DFT results

hexagonal B1 Ca3 O3 P1 (P63/mmc, #194), neutral interstitial P (P_i), relative to the pure elements, supercell of 48 atoms
functional: HSE06
remark: doubtful: it includes the strain energy of another functional's geometry
defect formation energy: 1.5 eV

tetragonal Au3 Cu9 Pd2 (I4/mmm, #139)
functional: r2SCAN
remark: doubtful
energy of mixing from PdAu6 and PdCu6 in the P4/mmm structure: -47.06 meV/atom

orthorhombic Ni5 Ru1 (010) (Pmmn, #59), film 7.5 angstroms in thickness
functional: HSE06
calculated band gap: 0.0 eV

tetragonal B2 Ir5 Sc2 V1 (P4/mbm, #127), Al at the B position (Al_B), sublattice concentration 1/8
functional: PBEsol
remark: doubtful
substitution energy: 0.7 eV

tetragonal Ti1 Zn4 Zr5 (P4/mmm, #123)
functional: PET-OMAD-S (machine-learned potential)
remark: doubtful: it relaxed to a cell whose proportions differ from the given one's by over 8%
volume: 18 Å³ per atom

triclinic Li2 S1 Se1 Si1 Te2 Zn1 (P1, #1)
functional: HSE06
remark: doubtful
hole mass (harmonic mean over directions): 0.829 m_e

hexagonal Co1 Si1 Ti1 (P-62m, #189), Ag at the Co position (Ag_Co), sublattice concentration 1/9
functional: r2SCAN+rVV10
density of states within about 0.4 eV of the Fermi level: 0.643 states/eV per atom

tetragonal F2 H1 Tl1 (100) (I4/mcm, #140), film 8.8 angstroms in thickness
functional: r2SCAN
electron affinity: 2.9 eV

trigonal Ba1 Ga1 Ge1 H1 (P3m1, #156), neutral Ga vacancy defect (v_Ga), 36-atom host supercell
functional: r2SCAN
mean outward shift of the defect site's first shell of neighbours: 0.522 Å
largest shift of a host atom: 0.522 Å

tetragonal B1 Co2 La1 P1 (I4mm, #107)
functional: r2SCAN
density of states within about 0.4 eV of the Fermi level: 0.565 states/eV per atom

monoclinic S7 Se1 Ta1 W3 (Pm, #6)
functional: GFN1-xTB (tight binding)
density of states within about 0.4 eV of the Fermi level: 0.396 states/eV per atom

hexagonal Au3 V1 (P63/mmc, #194)
functional: PBEsol+SOC
remark: not the ground state
density of states within about 0.2 eV of the Fermi level: 1.118 states/eV per atom
largest spin moment on one atom: 2.145 μB
largest orbital moment on one atom, in size: 0.092 μB

orthorhombic Au1 Cu1 Zn2 (Pmmn, #59)
functional: vdW-DF-C09
density of states within about 0.4 eV of the Fermi level: 0.259 states/eV per atom

rhombohedral Ga1 Se2 Y1 (R-3m, #166)
functional: PET-OMat-S (machine-learned potential)
volume: 27 Å³ per atom

orthorhombic Ag1 Ba2 (010) (Pnma, #62), film 9.5 angstroms in thickness
functional: r2SCAN
work function: 2.4 eV

tetragonal Al5 N1 P4 (I-4, #82), neutral Al vacancy defect (v_Al) (next to 1 N), 30-atom host supercell
functional: GW (G0W0@r2SCAN)
calculated widest gap near the Fermi level: 0.964 eV
calculated gap between filled and empty levels: 0.964 eV

Pb8 S4 Se3 Te1, sheet
functional: r2SCAN
mean distance to the nearest neighbour: 2.748 Å
height between the outermost atoms: 3.131 Å
lattice constant a: 8.837 Å
lattice constant b: 17.31 Å
mean distance from Se to its 5 nearest neighbours: 3.007 Å
mean distance from Te to its 5 nearest neighbours: 3.164 Å

tetragonal Ge2 Nb1 Sc2 Ti1 (P-4m2, #115)
functional: optB88-vdW
density of states within about 0.4 eV of the Fermi level: 0.772 states/eV per atom

Ni3Si4 (R-3m), (11-20) surface, 7.2 Å film
functional: PBEsol
density of states within about 0.2 eV of the Fermi level: 0.432 states/eV per atom

arsenopyrite-type RhP2 (100) (P21/c, #14), film 5.3 angstroms in thickness
functional: r2SCAN
mean distance to the nearest neighbour: 2.211 Å
distance between the film's outermost nuclei: 3.313 Å
shortest distance between two atoms: 2.173 Å

alpha-V2O5 (100) (Pmmn, #59), film 5.3 angstroms in thickness
functional: HSE06
calculated smallest direct gap: 4.395 eV
experimental value: bulk V2O5 (Pmmn): smallest direct gap = 2.3 eV (powder, diffuse reflectance)

tetragonal As1 Nb1 O5 (P4/n, #85), Zr at the Nb position (Zr_Nb), sublattice concentration 1/4
functional: r2SCAN
lattice constant a: 6.619 Å
lattice constant c: 4.106 Å
mean distance from the doped site to its 5 nearest neighbours: 2.057 Å
change in volume per atom: 2.108 %

monoclinic Ga2 Mn1 Rh1 Ru2 (C2/m, #12)
functional: HSE06
remark: not the ground state
energy of formation: -0.5 eV per atom

monoclinic Ba4 Bi2 S1 (100) (C2/m, #12), film 12.3 angstroms in thickness
functional: HISS+SOC
calculated band gap: 0.3 eV